{"compound": "RbBiFe2O5", "space_group": "P2/c", "method": "r2SCAN+U", "net magnetization [μ_B/atom]": 0.0}
{"compound": "RbLuS2", "space_group": "P6_3/mmc, #194", "method": "r2SCAN+rVV10", "formation energy from the elements [eV per atom]": -2.1}
{"compound": "CuFeSe2", "space_group": "P-42m, #111", "lab value": "CuFeSe2 (eskebornite, Pm-3m): density = 5.44 g/cm³ (calculated from X-ray cell)", "method": "r2SCAN", "mass per unit volume [g/cm3]": 5.52, "cohesive energy [eV per atom]": 3.77}
{"compound": "monoclinic Pb3(PO4)2", "space_group": "C2/c, #15", "lab value": "density = 7.38 g/cm³ (low-temperature monoclinic, single crystal, directly measured density)", "method": "r2SCANh", "calculated smallest valence-to-conduction band separation at the same k-point [eV]": 5.01, "calculated Eg^SOC [eV]": 4.46, "mass per unit volume [g/cm3]": 7.26, "energy relative to the most stable decomposition products [meV/atom]": -15}
{"compound": "CdTl2SnPo4", "space_group": "I-42m", "method": "r2SCAN+rVV10", "mass per unit volume [g/cm3]": 8.93, "energy relative to the most stable decomposition products [meV/atom]": -23, "cohesive energy [eV per atom]": 2.66}
{"compound": "Ir2SiS3", "space_group": "P21", "method": "r2SCAN", "mass per unit volume [g/cm3]": 9.11, "energy relative to the most stable decomposition products [meV/atom]": 11, "cohesive energy [eV per atom]": 5.24}
{"compound": "Mg7Fe4O8(OH)10", "space_group": "P3m1, #156", "method": "r2SCAN+rVV10", "remark": "the magnetic order is undecided", "net magnetization [μ_B/atom]": 0.1}
{"compound": "Zr2Au", "space_group": "I4/mmm, #139", "method": "PBE", "bulk modulus [GPa]": 121}
{"compound": "ZnMoN2", "space_group": "P6_3/mmc, #194", "method": "r2SCAN", "bulk modulus [GPa]": 276}
{"compound": "DyBS3", "space_group": "P6_3/m, #176", "method": "HSE06", "remark": "4f levels left out", "calculated band gap [eV]": 2.8}
{"compound": "NiCo(SeO3)2", "space_group": "P2_1/c, #14", "method": "r2SCAN", "volume per atom [A^3/atom]": 11}
{"compound": "defect chalcopyrite CdIn2Te4", "space_group": "I-4, #82", "lab value": "smallest direct gap = 1.25 eV, band gap = 1.27 eV (optical absorption), density = 5.9 g/cm³ (defect chalcopyrite)", "method": "HSEsol", "calculated smallest valence-to-conduction band separation at the same k-point [eV]": 1.65, "calculated Eg^SOC [eV]": 1.33, "mass per unit volume [g/cm3]": 5.84, "energy relative to the most stable decomposition products [meV/atom]": -18}
{"compound": "Ba2CaPuO6", "space_group": "P21/c", "method": "r2SCAN", "remark": "the magnetic order is undecided", "max. atomic moment [μB]": 2.04, "spontaneous magnetization [T]": 0.14, "energy change from FM to the most stable non-FM ordering [meV per magnetic atom]": 0.0}
{"compound": "KRhIrSb2", "space_group": "P4/nmm, #129", "method": "r2SCAN", "net magnetization [μ_B/atom]": 0.0}
{"compound": "CsTlHfO3", "space_group": "Amm2, #38", "method": "HSE06", "volume per atom [A^3/atom]": 20}
{"compound": "SrCrO2", "space_group": "P4/mmm", "method": "r2SCANh", "r²SCANh bandgap Eg [eV]": 1.69, "difference between the direct and fundamental band gaps (r2SCANh) [eV]": 0.51}